DFT results

At the DFT (r2SCAN) level, trigonal Zn3Be3Se4Te2 (P3m1) shows a volume per atom of 21.8 Å^3/atom.
According to SevenNet-l3i5 (machine-learned potential), TiWO5 (Amm2) (-3% biaxial strain in the (010) plane) has a volume per atom of 12.8 Å^3/atom.
At the PET-MAD-S 1.6+D3(BJ) (machine-learned potential) level, epsilon-FeSi (P213) (-1.5% uniaxial strain along [110]) shows a volume per atom of 10.5 Å^3/atom.
According to N12, rhombohedral Pb2ZnCa4 (R-3m) has a volume per atom of 30.9 Å^3/atom.
At the rigid-ion Morse (force field) level, Ba3Sc4O9 (R-3) (-1% biaxial strain in the (0001) plane) shows a volume per atom of 14.4 Å^3/atom.
According to BEEF-vdW, rhombohedral RhKCl6 (R-3) has a volume per atom of 26.7 Å^3/atom.
At the DFT (PBEsol) level, cubic BiTiBaNaO6 (F-43m) (+0.5% biaxial strain in the (001) plane) shows a volume per atom of 13.3 Å^3/atom.
At the MACE-MPA-0+D3(BJ) (machine-learned potential) level, cubic magnesium orthogermanate (Mg2GeO4) (Fd-3m) shows a volume per atom of 10.3 Å^3/atom. In experiments on Mg2GeO4 (Fd-3m), the volume is 10.01 Å³/atom (diffraction).